DFT results

1. Al5 Ni1 Ru4 (C2/m, #12), on the lattice of Ru4NiSi5: r²SCAN DOS within ~0.2 eV of E<sub>F</sub> 0.392 states/eV per atom, G<sub>H</sub> 146.2 GPa, polycrystalline Young's modulus (Hill) 372.5 GPa, Hill-averaged Poisson ratio 0.274, polycrystalline longitudinal sound velocity 7.591 km/s, S-wave velocity of the polycrystalline material 4.234 km/s
2. Ta3NbRu3Co (Amm2), +1.5% shear strain between [100] and [001]: PBEsol energy relative to the unstrained structure 0.657 meV atom⁻¹, shear component of the stress tensor 0.886 GPa
3. HfMo3W2N6 (P3m1): rSCAN DOS within ~0.4 eV of E<sub>F</sub> 0.383 states/eV per atom
4. B20 cobalt monosilicide (P2<sub>1</sub>3, #198): PET-OMAD-S (machine-learned potential) G<sub>H</sub> 119.9 GPa, polycrystalline Young's modulus (Hill) 305.7 GPa, single-crystal elastic constant C11 381.1 GPa, single-crystal elastic constant C12 149.2 GPa, single-crystal elastic constant C44 122.6 GPa, Hill-averaged Poisson ratio 0.275 [experiment: C11 = 345.3 GPa (single crystal, 300 K), C12 = 131.3 GPa (single crystal, 300 K), C44 = 115.9 GPa (single crystal, 300 K)]